Calculated properties

crystal, space group, system, method, remark, result, observed
AgAsClIn, "P3m1, trigonal", -, r2SCAN, -, minimum optical phonon frequency ω_min at the Γ point (imaginary modes negative) 24.65 1/cm, -
Br4GeSr4, "P-43m, cubic", -, PBE+D3(BJ), -, formation energy -1.53 eV atom⁻¹, -
AlC3Ta2, "Cmcm, orthorhombic", -, PBE, doubtful: it includes the strain energy of another functional's geometry, formation energy -0.38 eV atom⁻¹, -
ordered VW0.5Mo0.5S4, "P-6m2, hexagonal", -2% axial strain in the [1-100] direction, PBE+D3(BJ), -, electronic density of states near the Fermi level (within about 0.4 eV) 0.305 states/eV per atom; spin polarization near the Fermi level -16.61 %; largest single-site spin moment (m_max) 0.579 μB; energy relative to the unstrained structure 4.385 meV/atom; uniaxial normal stress (compression negative) -4.155 GPa, -
BiLi2NbO6, "R-3, rhombohedral", +4.5% (0001) biaxial strain, PBE, -, energy relative to the unstrained structure 23.36 meV/atom; direction-averaged in-plane stress σ_ip (positive for tension) 6.559 GPa, -
titanium dioxide-II, "Pbcn, orthorhombic", -, PBE, -, average volume per atom 10.5 A^3/atom, TiO2 (P42/mnm): volume = 10.41 Å³/atom (diffraction)
Sb2Se2Te, "R3m, rhombohedral", +1.5% (0001) biaxial strain, PET-MAD-S 1.6+D3(BJ) (machine-learned potential), without LO-TO splitting, highest optical phonon frequency at Γ 188 1/cm, -
hcp rubidium, "P6_3/mmc, hexagonal", -, PBE, -, average volume per atom 91.4 A^3/atom, "Rb (Im-3m): volume = 88.37 Å³/atom (77 K, diffraction)"
Zr2TiMoS8, P2/m, -1% uniaxial strain along [100], rev-vdW-DF2, -, average volume per atom 19.9 A^3/atom, -
h-boron nitride, "P6_3/mmc, hexagonal", -1.5% (0001) biaxial strain, WC, -, theoretical band-gap energy 3.55 eV, "unstrained BN (hexagonal, P63/mmc): band gap = 6.4 eV (approximate)"
NaSn2, Fd-3m, -, PBE, -, relative energy E_rel (reference: I4/mmm structure) 145.9 meV/atom, -
W3NbSSe7, P3m1, -, PET-OMat-S (machine-learned potential), doubtful: it includes the strain energy of another functional's geometry, formation energy -0.61 eV atom⁻¹, -